Simulation summary

formula & symmetry & system & experimental value & functional & remark & result \\
\hline
Cu$_{2}$CoSnS$_{4}$ & I$\bar{4}$2m, no. 121 & - & volume 19.63 Å³/atom (diffraction) & vdW-DF2 & - & V/N 21.7 A^3/atom \\
half-Heusler TiNiSb & - & - & - & r²SCANh & - & theoretical energy band gap 0.00 eV \\
KTaO3 & Pm-3m & on the r2SCAN structure & band gap 3.65 eV (perovskite, cubic, 77 K, second of two analyses, Faraday effect) & r²SCAN with spin-orbit coupling, by independent particles and with the shift to HSE06's gap, where absorption reaches 1 per μm & by direct transitions alone, 0.65 eV above the indirect gap & theoretical optical (excitonic) gap 4.08 eV \\
Ca$_{4}$GdO(BO$_{3}$)$_{3}$ & Cm, no. 8 & - & - & r²SCANh & - & theoretical minimum direct band gap 5.94 eV \\